orthorhombic lithium orthogermanate in Cmcm by DFT-PBE → lattice parameter a 7.857 Å, cell parameter along the b axis 7.397 Å, lattice constant c 6.111 Å, crystal density 3.074 g/cc, average nearest-neighbour interatomic distance 1.862 Å, mean O–neighbor distance (5 nearest neighbors) 1.951 Å; vs observed: a = 7.772 Å (polycrystal, powder X-ray Rietveld refinement, on the paper's own axes)